DFT results

Calculations on MnTe2 (Pa-3) with PET-OMat-S (machine-learned potential) yield a V/N of 21.4 A^3/atom. When it is measured, the volume is 27.89 Å³/atom (diffraction).

With PET-OMat-S (machine-learned potential), we obtain for Mo2N (R-3m) a V/N of 12.1 A^3/atom. In the lab, Mo2N (I41/amd) shows a volume of 11.76 Å³/atom (diffraction).

With GGA-PBEsol, we obtain for AlAsGaSb (Cm, no. 8) a V/N of 25.7 A^3/atom.

Calculations on Fe₃Sn (P6₃/mmc, no. 194) with PET-OMat-S (machine-learned potential) yield a V/N of 13.9 A^3/atom. When Fe3Sn (P63/mmc) is measured, the volume is 13.98 Å³/atom (diffraction).

With MACE-MPA-0 (machine-learned potential), we obtain for NbO₄Ru (Cmmm, no. 65) a V/N of 11.7 A^3/atom.

With r²SCAN, we obtain for Cs2IBr (P4/mmm) a V/N of 54.6 A^3/atom.

With PET-OMat-S (machine-learned potential), we obtain for zinc blende SeZn (F4̄3m, no. 216) a V/N of 23.6 A^3/atom. In the lab, it shows a volume of 22.76 Å³/atom (diffraction).

With PET-MAD-S 1.6 (machine-learned potential), we obtain for HfSi₂Zr (Pmc2₁, no. 26) a V/N of 17.3 A^3/atom.

Calculations on Bi₄Ca₈OS (Cmmm, no. 65) with PBEsol+D3(BJ) yield a V/N of 27.0 A^3/atom.

With GGA-PBE, we obtain for AlGaIn₂O₆ (R3, no. 146) a V/N of 11.2 A^3/atom.

With GGA-PBE, we obtain for BeHg₂Te₅Zn₂ (R3m, no. 160) a V/N of 31.0 A^3/atom.

With PET-OMat-S (machine-learned potential), we obtain for S₄V₅ (I4/m, no. 87) a V/N of 14.2 A^3/atom. When it is measured, the volume is 14.47 Å³/atom (diffraction).

With PBE+U, we obtain for GaInO₄Zn (Imma, no. 74) a V/N of 12.0 A^3/atom.

With non-SCC DFTB (tight binding), we obtain for beta-cristobalite O₂Si (I4̄2d, no. 122) a V/N of 14.1 A^3/atom. In experiments on O2Si (P3221), the volume is 12.57 Å³/atom (diffraction).

With GGA-PBEsol, we obtain for Cd₃MgO₆Zn₂ (P3m1, no. 156) a V/N of 11.3 A^3/atom.

With GGA-PBEsol, we obtain for IrO₄Ru (Cmmm, no. 65) a V/N of 10.4 A^3/atom.